Computed values

formula  symmetry  system  functional  remark  result  experimental value
CrSrO$_2$  P4/mmm  on the lattice of SrCuO2  r²SCAN  doubtful  second-order elastic constant C$_{44}$ 58.94 GPa; Voigt-Reuss-Hill Poisson ratio ν$_{VRH}$ 0.255; longitudinal sound speed in the polycrystalline material 6.984 km/s; S-wave velocity of the polycrystalline material 4.005 km/s; elastic Debye temperature θ$_D$ 560.0 K  -
ScCsO$_2$  R$\bar{3}$m  -  GGA-PBEsol  -  ΔE$_f$ -2.66 eV atom⁻¹  -
Mo$_5$AlTi  Fmm2  -  HSE06  -  volume 15.4 A^3/atom  -
Bi$_4$P$_3$Se  Pm  -  HSE06  doubtful: it relaxed to a cell whose proportions differ from the given one's by over 8%  ΔE$_f$ 0.06 eV atom⁻¹  -
C30H32N2O2  P-1  at 3 GPa  DD-RSH-CAM  -  theoretical direct band gap 2.117 eV  -
WMoO6  -  sheet, +1.6% biaxial strain in its plane  TASK  doubtful  valence band maximum below the vacuum level 8.76 eV  -
Zr2MnPt9  P4/mmm  -  rSCAN  -  magnetic moment per atom 0.41 μB per atom  -
InAl$_3$Zn$_4$La$_4$  Pm  -2.25% uniaxial strain along [100], other dimensions held  HISS  -  theoretical energy gap 0.00 eV  -
ZnCuAgY  F$\bar{4}$3m  -  PET-OMat-S (machine-learned potential)  -  lowest ω$_{opt}$(Γ) (< 0 if imaginary) 69.44 cm^-1  -
CdZnRh$_8$Mg$_6$  Cmmm  -  MACE-MPA-0 (machine-learned potential)  -  Voigt–Reuss–Hill shear modulus 59.41 GPa; E$_{VRH}$ 151.7 GPa; Voigt-Reuss-Hill Poisson ratio ν$_{VRH}$ 0.276; longitudinal sound speed in the polycrystalline material 4.988 km/s; S-wave velocity of the polycrystalline material 2.773 km/s; elastic Debye temperature θ$_D$ 369.5 K  -
ZrTe$_2$  P6$_3$mc  -  r²SCAN+rVV10  -  volume 31.8 A^3/atom  -
CaCdPH  P63mc  -  DD-RSH-CAM  -  theoretical direct band gap 2.382 eV  -
OsKOCl$_4$  C2/m  -1.6% uniaxial strain along [010]  r²SCAN+D3(BJ)  -  maximum first-shell bond length around oxygen 1.823 Å; mean lateral strain ε$_{lat}$ 0.502 %  -
ilmenite TiCdO$_3$  -  at 4 GPa  r²SCAN  -  volume strain ε$_V$ -2.238 %  -
Al$_2$Mg$_2$S$_3$Te$_2$  P$\bar{3}$m1  -  r²SCAN+D3(BJ)  -  electron effective mass m* 0.34 m_e  -
cubic TiS2  Fd-3m  -1.6% uniaxial strain along [001]  r²SCAN-L  -  energy relative to the unstrained structure 1.096 meV per atom; longitudinal stress in uniaxial tension (+) or compression (−) -0.968 GPa  -
C6H4N2Se  P21/c  at 3 GPa  rVV10  without LO-TO splitting  highest phonon wavenumber at q = 0 (without LO–TO splitting) 3148 cm^-1  -
NiAgBr6  C2/m  -  r²SCAN+D3(BJ)  -  volume 27.6 A^3/atom  -
Y$_2$C$_3$N$_6$  C2/m  -1.2% biaxial strain in the (001) plane  GGA-PBEsol  -  volume 12.2 A^3/atom  -
Sn$_4$La$_5$  C2/m  -  r²SCAN  -  volume 33.0 A^3/atom  Sn4La5 (Pnma): volume 32.83 Å³/atom (diffraction)
Ti$_2$V$_3$Se$_7$Te$_3$  P3m1  -  rev-vdW-DF2  -  volume 22.1 A^3/atom  -
RaNiCl6  R-3m  on the lattice of RaPdCl6  GGA-PBEsol  -  second-order elastic constant C$_{44}$ 5.81 GPa; Voigt-Reuss-Hill Poisson ratio ν$_{VRH}$ 0.379; longitudinal sound speed in the polycrystalline material 2.303 km/s; S-wave velocity of the polycrystalline material 1.017 km/s; elastic Debye temperature θ$_D$ 116.3 K  -
TiSn2S3Se3  R3  -  MS-PBEl  doubtful: the gap is so narrow that the bands may be inverted  electron effective mass m* 0.53 m_e  -
Ni$_3$Pt$_4$  R3  spins ferromagnetic  r²SCAN  -  lattice constant a 7.075 Å; cell length c 6.581 Å; D$_{calc}$ 16.70 g cm⁻³; ⟨d$_{NN}$⟩ 2.624 Å  -